{"formula": "chalcopyrite AgTlSe2", "xc": "DFT (PBEsol)", "volume [Å³ per atom]": 28, "lab value": "AgTlSe2 (P-31m): volume 28.01 Å³/atom (diffraction)"}